Pd2CuIn [P4/mmm], -2% biaxial strain in the (110) plane | DFT (r2SCAN) | electronic density of states near the Fermi level (within about 0.2 eV) 0.206 states/eV per atom | Fermi-surface average of vF 6.563 10⁵ m/s | strain energy Es 9.217 meV/atom | mean in-plane stress (negative in compression) -4.847 GPa
C12H14N4O6Zn [P-1], at 2 GPa | r2SCAN+D3(BJ) | distance from Zn to its farthest first-shell neighbor 2.103 Å | volume strain εV -9.587 %
MgLa2Zn3 [P4/mmm], +1.5% shear strain between [110] and [001] | SCAN+rVV10 | electronic density of states near the Fermi level (within about 0.2 eV) 0.763 states/eV per atom
La3Ni2S6 [I4/mmm] | AM05 (remark: doubtful: it includes the strain energy of another functional's geometry) | ΔEf -1.5 eV/atom
Cd4Mg3S2Se5 [R3m], +2.4% biaxial strain in the (11-20) plane | DFT (r2SCAN) | strain energy Es 9.411 meV/atom | mean in-plane stress (negative in compression) 3.034 GPa
C4H6N4O4 [R-3] | HSE06+D3(BJ) | V/N 9 A^3/atom [lab value: volume 9.41 Å³/atom (293 K, diffraction)]
Sr2CuSb [Fm-3m], on the lattice of Sr2AuSb | DFT-PBEsol | bulk modulus K 35 GPa
LaY2Sc3O9 [Cm], on the lattice of LaY2Lu3O9 | PBE0 | theoretical bandgap 5.5 eV
AcLaTl2Te3Se [C2/m], +1% biaxial strain in the (001) plane | DFT-PBEsol | V/N 36 A^3/atom
Cu2Pd5 [C2/m], on the lattice of Pt2Pd5 | DFT-PBEsol | electronic density of states near the Fermi level (within about 0.2 eV) 1.336 states/eV per atom
ZnTe [P6_3mc], +2% biaxial strain in the (0001) plane, other dimensions held | HSE06@PBE | theoretical bandgap 1.9 eV [lab value: unstrained ZnTe (sphalerite, F-43m): band gap 2.25 eV (at Γ)]
Y4AlP5 [I4/m] | BEEF-vdW (remark: doubtful: it includes the strain energy of another functional's geometry) | ΔEf -1.3 eV/atom